First-principles data

Formula  Space group  System  Functional  Remark  Volume [Å³ per atom]  experiment
PbSnSSe  R3m  +1.6% biaxial strain in the (0001) plane  LAK  doubtful: it relaxed to a cell whose proportions differ from the given one's by over 8%  31  -
trigonal TaWMo<sub>2</sub>Se<sub>8</sub> (tantalum tungsten molybdenum selenide)  P3m1  -  GFN1-xTB (tight binding)  -  19  -
rhombohedral ordered Ge<sub>0.9</sub>Si<sub>0.1</sub>  R3m  -  GFN1-xTB (tight binding)  -  24  -
TiCoSi  P-62m  -4.5% biaxial strain in the (0001) plane  PET-OMat-S (machine-learned potential)  -  12  -
monoclinic Hf<sub>2</sub>ZrS<sub>2</sub>Se<sub>4</sub>  Cm  at 4 gigapascals  PBE+D3(BJ)  -  22  -
wurtz-stannite Li<sub>2</sub>CdSnS<sub>4</sub>  -  +1.2% isotropic strain within the (001) plane  PBEsol  -  23  unstrained Li2CdSnS4 (Pmn21): volume 22.48 Å³/atom (296 K, diffraction)
Ag2AuAl  P3m1  at 2.5 GPa  CHGNet 0.3.0 (machine-learned potential)  -  17  -
tetragonal KBiNb<sub>2</sub>O<sub>6</sub> (potassium bismuth niobium oxide)  P4/mmm  at 5 gigapascals  PET-MAD-S 1.6 (machine-learned potential)  -  13  -
BaSrHfTiO6  P4/nmm  -0.75% biaxial strain in the (001) plane  PBE  -  14  -
monoclinic ordered In<sub>0.125</sub>Ga<sub>0.75</sub>Al<sub>0.125</sub>N  Pm  +0.5% isotropic strain within the (010) plane  GFN1-xTB (tight binding)  -  13  -
monoclinic ordered Ta<sub>0.4</sub>Nb<sub>0.6</sub>N  C2/m  at 16 gigapascals  SevenNet-l3i5 (machine-learned potential)  -  10  -
orthorhombic BaSrTiSnO<sub>6</sub>  Pmmm  at 7.5 gigapascals  rigid-ion Morse (force field)  -  13  -
BaSrTi2O6  Fm-3m  -  PBEsol  -  12  -
monoclinic ordered HfSe<sub>1.75</sub>Te<sub>0.25</sub>  Pm  +2% isotropic strain within the (001) plane  PBE+D3(BJ)  -  26  -
Al2NP  Amm2  -  PET-OMat-S+D3(BJ) (machine-learned potential)  doubtful: it relaxed to a cell whose proportions differ from the given one's by over 8%  15  -
hexagonal VWN<sub>2</sub> (vanadium tungsten nitride)  P-6m2  -  PET-OMat-S (machine-learned potential)  -  10  -
monoclinic HfVSe<sub>4</sub> (hafnium vanadium selenide)  Pc  -  PBEsol  -  21  -
wurtzite MgTe  P63mc  -1% biaxial strain in the (11-20) plane  PBEsol  -  33  unstrained MgTe (P63mc): volume 32.42 Å³/atom (diffraction)
rhombohedral ordered Cd<sub>0.5</sub>Zn<sub>0.5</sub>SiO<sub>3</sub>  R3  -  MACE-MPA-0+D3(BJ) (machine-learned potential)  -  10  -
zinc-blende Si<sub>0.5</sub>Ge<sub>0.5</sub>  -  -  r2SCAN  -  21  -
γ-indium monoselenide  -  -  PBE+D3(BJ)  -  29  -
monoclinic C<sub>3</sub>Si<sub>5</sub>  Cm  at 8 gigapascals  LDA  -  11  -
trigonal Sn<sub>2</sub>GeSe<sub>6</sub>  P-31m  -  MACE-MPA-0+D3(BJ) (machine-learned potential)  -  24  -
trigonal ordered MoS<sub>1.75</sub>Se<sub>0.25</sub>  P3m1  -3% isotropic strain within the (0001) plane  GFN1-xTB (tight binding)  doubtful: it relaxed to a cell whose proportions differ from the given one's by over 8%  17  -